Computed values

## NiNbAl2 (P4/mmm)
LDA results
formation energy: -0.43 eV per atom

## Hf₂SnS₄Te₂ (#8)
rVV10 results
bulk modulus: 23 GPa

## Rh₂Cu₃ (#139), at 8 gigapascals
PET-OMat-S (machine-learned potential) results
lowest optical phonon at the zone centre (negative if imaginary): 102.6 cm⁻¹

## AgAuCuSbTe₄ (#16)
HISS results
density of states within about 0.2 eV of the Fermi level: 0.517 states/eV per atom

## Na5CuSbAs (R3m)
r²SCAN results
mean electron effective mass: 0.54 electron masses

## PdIn2 (P4/nmm)
HSE06 results
density of states within about 0.2 eV of the Fermi level: 0.214 states/eV per atom

## Cd₉Li (#123), at the lattice parameters of Ag₉Li
r²SCAN results
lowest optical phonon at the zone centre (negative if imaginary): 20.01 cm⁻¹

## AlBN₂ (#160), uniaxially strained by +0.75% along [0001]
HSE06 results
computed band gap: 4.15 eV

## 2H-tungsten telluride, (0001)-plane biaxial strain: +0.8%
rVV10 results
volume: 26.9 Å³ per atom

## BeCd₂ZnTe₄ (#82)
r²SCAN results
mean electron effective mass: 0.13 electron masses

## Mg₂Pb₂SeTe₃ (#115)
r²SCAN results
formation energy: -0.69 eV per atom

## CaBi₂O₆ (#162)
GGA-PBEsol results
remark: doubtful
mean electronic relative permittivity: 4.771
mean lattice thermal conductivity at 300 K: 5.688 W/(m K)
lattice thermal conductivity across the c axis at 300 K: 6.892 W/(m K)
lattice thermal conductivity along the c axis at 300 K: 3.278 W/(m K)
mean lattice thermal conductivity at 300 K with a single isotope of each element: 5.706 W/(m K)
long-wavelength refractive index (mean over directions): 2.184

## cadmium metaniobate (CdNb₂O₆) (#12)
MS2 results
computed band gap: 3.77 eV

## Nb₃W₂ (#166)
r2SCAN+SOC results
density of states within about 0.2 eV of the Fermi level: 0.806 states/eV per atom

## LaRh₂Pt₃ (#65)
HSE12s results
density of states within about 0.4 eV of the Fermi level: 0.520 states/eV per atom

## Mg2LiCuV2O8 (Amm2)
RPA@r2SCAN results
formation energy: -2.42 eV per atom

## InAl3AsBi3 (Amm2)
PBEsol+SOC results
lowest optical phonon at the zone centre (negative if imaginary): 30.91 cm⁻¹

## MgCd4O5 (I-4)
MACE-MPA-0 (machine-learned potential) results
volume: 15.9 Å³ per atom

## Ca₂Y₄SO₇ (#160)
r²SCAN results
volume: 16.7 Å³ per atom

## stibnite antimony(III) sulfide
r2SCAN+D3(BJ) results
formation energy: -0.39 eV per atom
expt.: formation enthalpy -36 kcal/mol, or -0.312 eV/atom (298 K)

## Ga₅N₂As₃ (#160)
HSE06 results
volume: 18.0 Å³ per atom

## GeHfO₃ (#160)
GGA-PBEsol results
volume: 13.9 Å³ per atom

## MnInAl₂ (#139)
HISS results
remark: doubtful; without LO-TO splitting
highest zone-center phonon frequency: 237 cm⁻¹

## Mg₄PdAg₂ (#166)
SevenNet-0 (machine-learned potential) results
remark: without LO-TO splitting
highest zone-center phonon frequency: 238 cm⁻¹

## boron nitride (BN) (#216), (111)-plane biaxial strain: -1%
BLYP+D3(BJ) results
computed smallest direct gap: 8.768 eV
expt.: BN (hexagonal layered, P63/mmc): smallest direct gap 6.36 eV (film, 300 K, photocurrent excitation spectroscopy)

## ordered AlP₀.₅As₀.₅ (#115)
PBEsol on HSE06 bands+SOC results
electron mobility at 300 K (mean over directions): 485.2 cm²/(V s)
electron mobility at 300 K (in the basal plane): 515.0 cm²/(V s)
electron mobility at 300 K (along c): 425.6 cm²/(V s)
electron mobility at 300 K (in the strained plane, on average): 470.3 cm²/(V s)
electron mobility at 300 K (normal to the strained plane): 515.0 cm²/(V s)
hole mobility at 300 K (mean over directions): 162.1 cm²/(V s)

## zinc telluride (ZnTe) (#186)
r²SCAN results
density: 5.608 g/cm³
mean distance to the nearest neighbour: 2.646 Å
lattice constant a: 4.320 Å
lattice constant c: 21.22 Å
mean distance from the Te site to its 4 nearest neighbours: 2.648 Å
expt.: ZnTe (F-43m): density 5.6 g/cm³

## SrLaPSe (#160), (0001)-plane biaxial strain: -0.8%
PET-MAD-S 1.6 (machine-learned potential) results
energy relative to the unstrained cell: 1.120 meV/atom
mean in-plane stress, positive in tension: -0.777 GPa

## Co2Ni2Ga3Hg (Fmmm)
MACE-MPA-0 (machine-learned potential) results
formation energy: -0.09 eV per atom

## Ba₂Sr₃CaO₆ (#12)
r2SCAN+D3(BJ) results
highest zone-centre vibration of the computed cell: 410.2 cm⁻¹

## TaSe2 (R-3m), +1.12% shear strain between [1-100] and [11-20]
HSE06+D3(BJ) results
density of states within about 0.2 eV of the Fermi level: 0.412 states/eV per atom
mean Fermi velocity: 6.532 10⁵ m/s
energy relative to the unstrained cell: 0.521 meV/atom
shear stress: 0.732 GPa

## NbRu₄Zn₂Ge (#123)
GGA-PBEsol results
volume: 13.7 Å³ per atom